| crystal | space group | case | method | remark | result | observed |
|---|---|---|---|---|---|---|
| Ti | Im-3m | - | DFT-PBEsol | doubtful: the cell is unstable against strain in DFT | elastic constant C11 101.7 GPa; elastic constant C12 119.1 GPa; elastic constant C44 40.74 GPa | - |
| Al6 As1 P5 | Cm | lattice parameters set to Ga6P5As values | HSE06@PBE | - | theoretical band gap 1.06 eV | - |
| Ga2 In1 O6 Sc1 | P-3m1 | - | DFT-PBE | doubtful: it includes the strain energy of another functional's geometry | formation energy -2.16 eV/atom | - |
| C2 Ta1 Ti1 | R3m | -2% isotropic strain within the (0001) plane | DFT-PBE | - | density of states within about 0.2 eV of the Fermi level 0.367 states/eV per atom; mean Fermi velocity 4.863 10⁵ m/s; energy relative to the unstrained cell 10.99 meV/atom; mean in-plane stress, positive in tension -6.526 GPa | - |
| Be2 Nb1 Si2 Y1 | P-3m1 | +2% (0001) biaxial strain, out-of-plane dimension fixed | DFT-PBE | - | theoretical band gap 0.00 eV | - |
| Zn2ScAl3O8 | R-3m | -0.8% biaxial strain in the (0001) plane | DFT-HSE06 | - | theoretical smallest direct gap 5.452 eV | - |
| Ge1 O6 Si2 | C222 | +2% (100) biaxial strain, out-of-plane dimension fixed | HSE06@PBE | - | theoretical smallest direct gap 6.099 eV | - |
| TaNbCo6 | P-6m2 | - | WC | - | density of states within about 0.2 eV of the Fermi level 0.921 states/eV per atom | - |
| LiNbO3-type InFeO3 | R3c | - | DFT-PBEsol | not the ground state | net magnetic moment 0.61 μB/atom | - |
| HgZnS2 | P3m1 | - | DFT-PBE | - | theoretical smallest direct gap 0.549 eV | - |
| Ag1 La1 Ni1 | P-6m2 | - | DFT-r2SCAN | doubtful: it includes the strain energy of another functional's geometry | formation energy -0.19 eV/atom | - |
| Al1 B3 N2 Sb2 | P3m1 | - | r²SCAN+rVV10 | - | density of states within about 0.2 eV of the Fermi level 0.198 states/eV per atom | - |
| CeTe3 | - | sheet, +1% biaxial strain in its plane | DFT-PBE | - | work function 4.65 eV | - |
| Co3 Ge2 Si1 Ta3 | P-6 | - | MACE-MPA-0 (machine-learned potential) | - | shear modulus (Hill average) 78.14 GPa; Young's modulus (Hill average) 209.1 GPa; elastic constant C11 291.5 GPa; elastic constant C12 161.1 GPa; elastic constant C13 189.6 GPa; elastic constant C33 276.9 GPa | - |
| Ga1 In1 N2 | P-62m | - | r²SCAN+rVV10 | - | theoretical band gap 0.59 eV | In0.5Ga0.5N (alloy, wurtzite, P63mc): band gap 1.75 eV (film, 295 K, optical absorption) |
| AlNbO4 | P-4m2 | - | SevenNet-l3i5 (machine-learned potential) | - | lowest optical phonon at the zone centre (negative if imaginary) -58.48 cm⁻¹ | - |